First-principles data

crystal; space group; method; result; experimental value
LiBiMg7Sn3O16; P2, no. 3; HSE06; calculated smallest direct band-gap energy E_g,dir 3.43 eV; -
Hg(HF)2(OH)F; P21/m, no. 11; HSE06; "calculated smallest direct band-gap energy E_g,dir 4.71 eV; bandgap calculated with spin–orbit coupling (SOC) 4.41 eV"; -
Cu2CdSiTeS3; Cm; HSE06; "calculated smallest direct band-gap energy E_g,dir 1.84 eV; bandgap calculated with spin–orbit coupling (SOC) 1.72 eV; ρ 4.76 g/cc; energy above the convex hull of competing phases 47 meV/atom"; -
ordered In0.8Ga0.2As; I-4, no. 82; HSE06; "calculated smallest direct band-gap energy E_g,dir 0.50 eV; bandgap calculated with spin–orbit coupling (SOC) 0.37 eV; ρ 5.50 g/cc; energy above the convex hull of competing phases 7 meV/atom"; "In0.8Ga0.2As (alloy, F-43m): band gap 0.51 eV (film, 300 K, direct; epitaxial single crystal on (100) GaAs, n = 1e17-1e18 cm-3, electroreflectance); In0.8Ga0.2As (alloy, zinc blende, F-43m): band gap 0.51 eV (film, 300 K, photoluminescence)"